compound, space group, system, theory, remark, result, observed
Ta2Nb3N5, P-6m2, "-2.25% biaxial strain in the (0001) plane, other dimensions held", PW91, doubtful, density of electronic states g(E) within roughly 0.2 eV on either side of the Fermi level 0.073 states/eV per atom, -
ordered Ba₀.₅Sr₀.₅TiO₃, "P4/mmm, No. 123", -, PBE, -, atomic volume 12.6 Å³/atom, -
FeCoNi2B4, Cm, -, LDA, doubtful: it includes the strain energy of another functional's geometry, formation energy -0.36 eV per atom, -
NiSb₃Sc₅, "P6₃/mcm, No. 193", -, MACE-MPA-0 (machine-learned potential), without LO-TO splitting, highest Γ-point phonon frequency 219 1/cm, -
PtSi₄Ti₃, "Pm, No. 6", -, LDA (VWN), -, density of electronic states g(E) within roughly 0.2 eV on either side of the Fermi level 0.642 states/eV per atom, -
I₆KPtRb, "F4̄3m, No. 216", [111] axis strained uniaxially by +1.5%, HSE06@PBE, -, theoretical band-gap energy 0.97 eV, -
zincblende Sn₀.₅Ge₀.₅, -, [111] axis strained uniaxially by -0.5%, PBE, -, atomic volume 29.9 Å³/atom, -
beta-manganese pyrovanadate, "C2/m, No. 12", (100) plane strained biaxially by +1%, r2SCAN, -, atomic volume 12.5 Å³/atom, unstrained Mn2V2O7 (C2/m): volume 12.85 Å³/atom (diffraction)